Cd2Hg2SeSTe2 (space group Pmm2), -2.25% biaxial strain in the (010) plane; PET-MAD-S 1.6 (machine-learned potential); atomic volume: 31 Å3/atom
ZrSiO4 (space group I-4m2); MACE-MPA-0 (machine-learned potential); atomic volume: 12 Å3/atom; vs experiment: ZrSiO4 (I41/amd): volume 10.90 Å³/atom (diffraction)
titanium niobium tantalum carbide TiNb2TaC4 (space group P2/m), +3.6% uniaxial strain parallel to [010]; GGA-PBEsol; atomic volume: 11 Å3/atom
ordered Hf0.5Ti0.5O2 (space group I4_1/amd); BLYP; atomic volume: 13 Å3/atom